DFT results

BEEF-vdW predicts that CaAu$_2$Sn$_2$ (#11) (remark: doubtful) has a D(E) averaged from about 0.2 eV below to about 0.2 eV above E$_F$ of 0.362 states/eV per atom.
DFT-PBEsol gives beta-WP$_2$ (+2% biaxial strain in the (001) plane, other dimensions held) (remark: without LO-TO splitting) a maximum zone-center phonon frequency (no LO-TO splitting) of 513 cm^-1. As measured, unstrained WP2 (Cmc21) has a highest zone-centre phonon of 550 cm⁻¹ (single crystal, Raman scattering).
hybrid DFT (HSE06) gives ScHfSn (#129) a calculated electronic band gap of 0.00 eV.
DFT-PBEsol predicts that Ac$_3$LuO$_4$Se$_2$ (#8) has an average high-frequency dielectric constant of 5.489 and a static refractive index n(0) averaged over directions of 2.343.